Calculated properties

compound & space group & system & functional & remark & result & measured \\
\hline
ZnCd$_7$SeTe$_7$ & R3m, #160 & neutral Te monovacancy (site 6 of 7), 48 atoms per supercell, pure elements as reference & r2SCAN+SOC & doubtful: it includes the strain energy of another functional's geometry & formation enthalpy 2.77 eV & - \\
ordered Ag$_2$Se$_{0.25}$Te$_{0.75}$ & P1, #1 & - & r2SCAN & - & unit-cell edge length a 4.669 Å; b lattice parameter 7.341 Å; cell parameter along the c axis 8.223 Å & - \\
B$_2$AsP & P$\bar{4}$m2, #115 & neutral As-on-B antisite defect, 32 atoms per supercell, pure elements as reference & r2SCAN+rVV10 & doubtful: it includes the strain energy of another functional's geometry & formation enthalpy 4.38 eV & - \\
TiSn4S9Se & Cm & sheet, 2 layers & r2SCAN+D3(BJ) & - & mean nearest-neighbour distance 2.532 Å; distance between the outermost atomic planes 8.943 Å; mean interlayer distance 5.959 Å & - \\
RhNi2Zn3 & P4/mmm & - & HSE06 & - & near-Fermi-level density of states (DOS, window half-width ≈ 0.2 eV) 0.246 states/eV per atom & - \\
Pd$_4$Sr$_2$P$_3$Sb & P$\bar{4}$m2, #115 & Sn on the Sb site, 1 out of 4 & HSE06 & - & ΔE$_{sub}$ 0.11 eV & - \\
HfScN$_2$ & P6$_3$/mmc, #194 & neutral N monovacancy, 32 atoms per supercell, pure elements as reference & r2SCAN & doubtful & formation enthalpy 4.12 eV & - \\
alpha-AlAgO$_2$ & - & As on the O site, 1 out of 14 & HSE06 & doubtful & computed largest E$_g$ near the Fermi energy 0.613 eV & undoped AlAgO2 (3-layer polytype, R-3m): band gap = 3.2 eV (powder, diffuse reflectance) \\